Calculations on As1 Np2 Se1 in P4/mmm, No. 123 with r2SCAN (remark: One compound that might be among its lowest competing phases, Np5As3Se2 (structure by analogy, space group C2/c, with 20 atoms in its primitive cell), went uncalculated, so the energy above the hull may be too low) yield an E above hull of 46 meV atom⁻¹.
Calculations on F3 O1 Rb1 V1 in Pbam, No. 55 with r2SCAN+U yield an n-type DOS effective mass of 22 m₀, an effective DOS Nc (T = 300 K) of 2.5e+21 cm⁻³, a ΔE to next CB (same spin) of 0.00 eV, a valence-band density-of-states effective mass of 34 m₀, an effective density of states at the valence band edge at 300 K of 5.1e+21 cm⁻³ and an E(VB) − E(VB−1) in the spin channel of the valence-band maximum of 0.00 eV.
With r2SCAN, we obtain for Fe1 Ir4 La2 P3 in P-4m2, No. 115 a bare plasma frequency ωpl of 2.00 eV, an RMS Fermi velocity of 2.92 ×10⁵ m/s, a ρ0λ product of 37.4 ×10⁻¹⁶ Ω m², an ωp,min of 1.19 eV, a plasma frequency along the direction where it is highest of 2.30 eV and a resistivity × MFP along the best axis of 28.6 ×10⁻¹⁶ Ω m².
Calculations on O1 Rh1 Sb1 Y1 in P4/nmm, No. 129 with r2SCAN yield a wavelength of the dip in reflectivity of 410 nm and a dip reflectivity R_dip of 34 %.
With r2SCAN, we obtain for Al4 Cu2 Ir1 in Cmmm, No. 65 an average interband contribution to Im(ε) in the 800–2500 nm range of 15.
With r2SCAN, we obtain for Ni1 Sn2 Y2 in C2/m, No. 12 (remark: metallic, and in good metals electrons carry most of the heat) a B/G ratio of 1.95, a longitudinal elastic wave velocity (vl) of 4.57 km s⁻¹, a sound velocity vT (shear mode) of 2.52 km s⁻¹, a mean acoustic wave velocity of 2.81 km s⁻¹, a Debye temperature (ΘD) of 293 K and a minimum phonon thermal conductivity of 0.66 W m⁻¹ K⁻¹.
Calculations on C₄H₆Mn₂O₆ in P2₁/c, No. 14 with r2SCAN+U+rVV10 yield a stiffness matrix element C46 of 6.4 GPa.
Experimentally, CaCl2 (Pnnm) has a volume of 28.09 Å³/atom (diffraction). With r2SCAN+rVV10, we obtain for rutile-type calcium dichloride a cell volume per atom of 28.0 Å³ per atom.
Calculations on Sr2Rh5InB2 in P4/mbm with r2SCAN yield a magnitude of the In quadrupole coupling constant of 163 MHz, a highest zero-field quadrupole resonance frequency of the In nuclei of 27.2 MHz, an EFG tensor eigenvalue Vzz for B of 0.35 ×10²¹ V/m², an electric field gradient asymmetry η at the boron nucleus of 0.50, a magnitude of the B quadrupole coupling constant of 0.342 MHz and a highest zero-field quadrupole resonance frequency of the B nuclei of 0.178 MHz.
Calculations on Li1 Na3 O6 Pu2 in C2/m, No. 12 with r2SCAN+U yield a cell volume per atom of 13.5 Å³ per atom.
Calculations on Ba1 Lu2 O4 in Pnma, No. 62 with HSE06 yield a calculated minimum direct band gap of 4.69 eV, a calculated band gap with SOC of 4.67 eV and a calculated direct gap Eg,dir with spin-orbit coupling included of 4.67 eV.
With r2SCAN, we obtain for Cr1 Fe3 Pd12 in P4/mmm, No. 123 a cell volume per atom of 14.5 Å³ per atom.
With r2SCAN+rVV10, we obtain for Ge2 In1 Se3 Y6 in C2/m, No. 12 an EFG tensor eigenvalue Vzz for In of -19.8 ×10²¹ V/m², an electric field gradient asymmetry η at the indium nucleus of 0.08, a magnitude of the In quadrupole coupling constant of 369 MHz, a highest zero-field quadrupole resonance frequency of the In nuclei of 61.4 MHz, an EFG tensor eigenvalue Vzz for Ge of 3.41 ×10²¹ V/m² and an electric field gradient asymmetry η at the germanium nucleus of 0.15.
With r2SCAN, we obtain for NiPt in I4/mmm an interband contribution to ε2 at 3 eV of 11 and an interband contribution to ε2 at 5 eV of 5.1.
Calculations on Be1 O3 Rb4 in P-1, No. 2 with r2SCAN yield an E_f of -1.64 eV atom⁻¹.
Calculations on Tl4CaMn3F12 in Im-3m with HSE06 yield a calculated band gap of 4.06 eV.